Crystal	Symmetry	Method	Remark	Result	experiment
ruthenium mercury silicide Ru2HgSi	P4/mmm, No. 123	PET-OMat-S (machine-learned potential)	-	elastic stiffness constant C44 65.01 GPa; Hill-averaged Poisson ratio 0.326; longitudinal wave speed c_L in a polycrystal 4.678 km s⁻¹; v_t (polycrystal) 2.378 km s⁻¹; Θ_D (elastic) 321.1 K	-
WSiC2	P3m1, No. 156	PET-OMAD-S (machine-learned potential)	-	elastic stiffness constant C44 53.61 GPa; Hill-averaged Poisson ratio 0.341; longitudinal wave speed c_L in a polycrystal 6.255 km s⁻¹; v_t (polycrystal) 3.071 km s⁻¹; Θ_D (elastic) 454.7 K	-
Sc2O3	R-3c	MACE-MPA-0 (machine-learned potential)	-	elastic stiffness constant C44 84.85 GPa; Hill-averaged Poisson ratio 0.282; longitudinal wave speed c_L in a polycrystal 8.461 km s⁻¹; v_t (polycrystal) 4.661 km s⁻¹; Θ_D (elastic) 676.4 K	Sc2O3 (Ia-3): Poisson's ratio 0.288 (polycrystal, 99.8% dense, ultrasonic pulse-echo), longitudinal speed of sound 8.803 km/s (polycrystal, 99.8% dense, ultrasonic pulse-echo), transverse speed of sound 4.801 km/s (polycrystal, 99.8% dense, ultrasonic pulse-echo)
alpha-aluminum(III) oxide	R-3c, No. 167	r²SCAN+rVV10	-	elastic stiffness constant C44 152.9 GPa; Hill-averaged Poisson ratio 0.235; longitudinal wave speed c_L in a polycrystal 10.97 km s⁻¹; v_t (polycrystal) 6.456 km s⁻¹; Θ_D (elastic) 1046 K	C44 147 GPa (corundum, single crystal, adiabatic), Poisson's ratio 0.27 (sapphire, 293 K), longitudinal speed of sound 11000 m/s, or 11 km/s (sapphire, average value), transverse speed of sound 6.24 km/s (sapphire, single crystal, average over crystal directions), Debye temperature 1035 K (α-Al2O3, 298 K, from elastic constants, Hill average of single-crystal constants, resonance)
Fe5Co4Pd	P4/mmm	SevenNet-0 (machine-learned potential)	doubtful: it relaxed to a cell whose proportions differ from the given one's by over 8%	elastic stiffness constant C44 72.36 GPa; Hill-averaged Poisson ratio 0.330	-
scandium zinc indium oxide ScZnInO4	R3m, No. 160	MACE-MPA-0 (machine-learned potential)	-	elastic stiffness constant C44 48.34 GPa; Hill-averaged Poisson ratio 0.335; longitudinal wave speed c_L in a polycrystal 6.202 km s⁻¹; v_t (polycrystal) 3.092 km s⁻¹; Θ_D (elastic) 438.2 K	-
Fe2GeSi	P-6m2	PET-OMat-S (machine-learned potential)	-	elastic stiffness constant C44 84.92 GPa	-
TiCuAl3 intermetallic	P3m1, No. 156	PET-OMat-S (machine-learned potential)	-	elastic stiffness constant C44 44.09 GPa; Hill-averaged Poisson ratio 0.282; longitudinal wave speed c_L in a polycrystal 6.300 km s⁻¹; v_t (polycrystal) 3.468 km s⁻¹; Θ_D (elastic) 450.7 K	-
MgAu2Al intermetallic	P6_3/mmc, No. 194	MACE-MPA-0 (machine-learned potential)	-	elastic stiffness constant C44 29.51 GPa	-
magnesium hafnium oxide Mg2Hf3O8	P6_3mc, No. 186	SevenNet-0 (machine-learned potential)	-	elastic stiffness constant C44 34.01 GPa; Hill-averaged Poisson ratio 0.303	-
Ni2CuIn	P-6m2	PET-OMat-S (machine-learned potential)	-	elastic stiffness constant C44 34.12 GPa; highest zone-center phonon frequency of the computed cell 303.6 cm^-1; Hill-averaged Poisson ratio 0.341; longitudinal wave speed c_L in a polycrystal 4.654 km s⁻¹; v_t (polycrystal) 2.288 km s⁻¹; Θ_D (elastic) 306.8 K	-
cadmium zinc sulfide CdZn4S5	R3m, No. 160	PET-OMat-S+D3(BJ) (machine-learned potential)	-	elastic stiffness constant C44 23.98 GPa	-
In2AlP2As	P3m1	PET-OMAD-S (machine-learned potential)	-	elastic stiffness constant C44 26.15 GPa	-
Ga4TeSe3	P3m1, No. 156	MACE-MPA-0+D3(BJ) (machine-learned potential)	-	elastic stiffness constant C44 12.94 GPa	-
scandium indium aluminum nitride Sc2InAl3N6	P31m, No. 157	PET-OMat-S+D3(BJ) (machine-learned potential)	-	elastic stiffness constant C44 58.74 GPa	-
barium manganese iron oxide Ba2MnFeO6	P4/mmm, No. 123	PET-OMat-S (machine-learned potential)	-	elastic stiffness constant C44 88.49 GPa	-
gold iron selenide AuFeSe2	R3m, No. 160	SevenNet-0 (machine-learned potential)	-	elastic stiffness constant C44 10.10 GPa; Hill-averaged Poisson ratio 0.369; longitudinal wave speed c_L in a polycrystal 2.621 km s⁻¹; v_t (polycrystal) 1.194 km s⁻¹; Θ_D (elastic) 139.8 K	-
Zr3Si3N8	R3, No. 146	SevenNet-l3i5+D3(BJ) (machine-learned potential)	-	elastic stiffness constant C44 61.96 GPa; Hill-averaged Poisson ratio 0.294	-
hafnium niobium nitride Hf6NbN7	R-3m, No. 166	PET-OMAD-S (machine-learned potential)	-	elastic stiffness constant C44 203.2 GPa; Hill-averaged Poisson ratio 0.247	-
La4Zr2SiO12	R-3, No. 148	MACE-MPA-0 (machine-learned potential)	-	elastic stiffness constant C44 66.55 GPa; highest zone-center phonon frequency of the computed cell 709.5 cm^-1; Hill-averaged Poisson ratio 0.313; longitudinal wave speed c_L in a polycrystal 6.183 km s⁻¹; v_t (polycrystal) 3.225 km s⁻¹; Θ_D (elastic) 457.0 K	-
indium aluminum sulfide In3AlS6	R3, No. 146	PET-OMat-S+D3(BJ) (machine-learned potential)	-	elastic stiffness constant C44 22.70 GPa; highest zone-center phonon frequency of the computed cell 355.9 cm^-1; Hill-averaged Poisson ratio 0.344; longitudinal wave speed c_L in a polycrystal 5.149 km s⁻¹; v_t (polycrystal) 2.513 km s⁻¹; Θ_D (elastic) 305.9 K	-
Ga2Al3PSb4	R3m	PET-OMat-S (machine-learned potential)	-	elastic stiffness constant C44 27.24 GPa; Hill-averaged Poisson ratio 0.255; empirically predicted hardness H_V 4.573 GPa; longitudinal wave speed c_L in a polycrystal 4.592 km s⁻¹; v_t (polycrystal) 2.635 km s⁻¹; Θ_D (elastic) 286.6 K	-
In2CS	R3m, No. 160	DFT (PBE)	-	elastic stiffness constant C44 19.79 GPa	-
Y2SSe2	P-6m2, No. 187	MACE-MPA-0 (machine-learned potential)	-	elastic stiffness constant C44 6.99 GPa; Hill-averaged Poisson ratio 0.353; longitudinal wave speed c_L in a polycrystal 4.114 km s⁻¹; v_t (polycrystal) 1.963 km s⁻¹; Θ_D (elastic) 210.7 K	-